Calculated properties

cubic NiRuSi (F4̄3m, No. 216)
functional: PBE
ρ_calc: 7.442 g/cm3
average nearest-neighbour interatomic distance: 2.388 Å
unit-cell edge length a: 5.514 Å
mean distance between the ruthenium site and the 4 closest atoms: 2.388 Å

W2TiVO8 (Immm), -2.4% biaxial strain in the (001) plane
functional: r²SCAN
remark: not the ground state
computed VBM–CBM gap: 0.00 eV

rhombohedral GaAlO₃ (R3c, No. 161), -0.5% uniaxial strain along [0001]
functional: PBEsol
electron effective mass: 0.33 m_0

c-BAs, -2.4% biaxial strain in the (001) plane, other dimensions held
functional: HSE06@PBE
computed minimum direct band gap: 3.992 eV
expt.: unstrained BAs (zinc blende, F-43m): smallest direct gap = 4.12 eV (300 K, spectroscopic ellipsometry)

PdNiGe2 (P21/c)
functional: PBEsol
computed VBM–CBM gap: 0.00 eV

SnZrS₄, 2D sheet, +2.4% uniaxial strain in its plane, at right angles to a shortest lattice vector, other dimensions held
functional: PBEsol
computed minimum direct band gap: 0.785 eV

rhombohedral NbHfSi₂ (R3̄m, No. 166)
functional: PET-OMat-S (machine-learned potential)
c44: 95.68 GPa
ν_VRH: 0.362
longitudinal wave speed cL in a polycrystal: 4.932 km/s
S-wave velocity of the polycrystalline material: 2.293 km/s
ΘD (elastic): 292.9 K

orthorhombic AlIn₄Sb₅ (Imm2, No. 44)
functional: PBEsol
K0: 43 GPa

A-type Lu₂O₃ (P3̄m1, No. 164), -1.5% biaxial strain in the (0001) plane
functional: PBE+D3
min. optical phonon freq. at Γ (imag. as negative): 100.6 cm^-1

hexagonal Ag₃Pd (P6̄m2, No. 187)
functional: r2SCAN+rVV10
K0: 130 GPa

cubic Ti₄Ni₃CaO₁₂ (Im3̄, No. 204)
functional: r²SCAN
maximum local spin moment: 1.660 Bohr magnetons

MgZn3O4 (P3m1), +1% biaxial strain in the (0001) plane
functional: r²SCAN
unit-cell edge length a: 3.284 Å
cell length c: 10.25 Å
ρ_calc: 4.932 g/cm3
average nearest-neighbour interatomic distance: 1.980 Å
shortest Zn–X distance (X in the first shell): 1.982 Å
first-shell Zn bond distance (max.): 1.996 Å

cubic SnMnLa₂O₆ (Fm3̄m, No. 225), at 10 GPa
functional: PBEsol+U
maximum local spin moment: 4.508 Bohr magnetons

cubic Fe₃Si (Pm3̄m, No. 221)
functional: PBE
electronic density of states near the Fermi level (within about 0.2 eV): 0.741 states/eV per atom
mean Fermi velocity ⟨vF⟩: 2.402 10⁵ m/s
near-EF spin polarization: -63.86 %
maximum local spin moment: 2.118 Bohr magnetons
expt.: Fe3Si (Cu2MnAl type, Fm-3m): ordered moment = 2.15 μB (for Fe, Fe II site)

TiS2, sheet
functional: LDA
electronic density of states near the Fermi level (within about 0.2 eV): 0.184 states/eV per atom

rhombohedral Co₃SeSi₂S (R3m, No. 160)
functional: PBEsol
magnetic moment per atom: 0.04 μB per atom

cubic Sb (Pm3̄m, No. 221), at 3 GPa
functional: PBEsol
electronic density of states near the Fermi level (within about 0.2 eV): 0.473 states/eV per atom
mean Fermi velocity ⟨vF⟩: 16.08 10⁵ m/s

cubic RbBr (Fm3̄m, No. 225), on the lattice of KBr
functional: PBE0
computed minimum direct band gap: 6.467 eV
expt.: unstrained RbBr (rocksalt, Fm-3m): band gap = 7.4 eV

tetragonal In₂KCSb (P4mm, No. 99)
functional: PET-OMat-S (machine-learned potential)
c44: 8.00 GPa
ν_VRH: 0.320

WNbSe₄, 2D sheet
functional: r2SCAN+rVV10
electronic density of states near the Fermi level (within about 0.2 eV): 0.469 states/eV per atom

monoclinic Ni₄SiGe₃ (Pm, No. 6), -0.8% biaxial strain in the (100) plane
functional: MACE-MPA-0 (machine-learned potential)
cell volume per atom: 13.2 A^3/atom

monoclinic Cd₃Zn₂Mg₃Se₈ (Pm, No. 6)
functional: r²SCAN
formation energy: -1.03 eV/atom

orthorhombic Re₂Gd₅C₇ (Cmmm, No. 65)
functional: PBE+U
maximum local spin moment: 6.900 Bohr magnetons

tetragonal TaBiCa₂O₆ (P4/mmm, No. 123)
functional: PBEsol
electronic density of states near the Fermi level (within about 0.2 eV): 0.111 states/eV per atom